Computed values

When YGa (Cmcm) is measured, a = 4.302, b = 10.86, c = 4.073 Å (on the paper's own axes). When YGa (Cmcm) is calculated with PBE, the lattice constant a is 4.342 Å, the length of lattice vector b is 10.915 Å and the lattice constant c is 4.071 Å.
We ran HISS on Ba3P3O10Cl (Pca21) (on the r2SCAN structure) and found that its calculated E_g^dir is 7.93 eV.
When green phase BaEr2CuO5 is calculated with r2SCAN+U (remark: 4f moments left out), the spin moment of copper is 0.65 Bohr magnetons.
Measurements on GeS (Pnma) find a formation enthalpy of -69 kJ/mol (298 K). We ran rVV10 on orthorhombic GeS (Pnma) and found that its ΔE_f is -0.4 eV atom⁻¹.
Measurements on MnI2 (P-3m1) find a band gap of 4.4 eV (film, 1 layer, scanning tunnelling microscopy and spectroscopy). When CdI2-type MnI2 (on the r2SCAN+U+rVV10 structure) is calculated with LC-ωPBE, the calculated E_g^dir is 8.43 eV.
As measured, Zn3As2 (I41/acd) has a band gap of 1.0 eV. We ran HSEsol on Zn3As2 (P42/nmc) and found that its calculated E_g^dir is 0.53 eV.
When Heusler Ni2HfAl is calculated with r2SCAN-L, the magnetic moment per atom is 0.0 Bohr magnetons per atom.
When CeOs4P12 (Im-3) is calculated with r2SCAN+D3, the cell volume per atom is 15 Å^3/atom.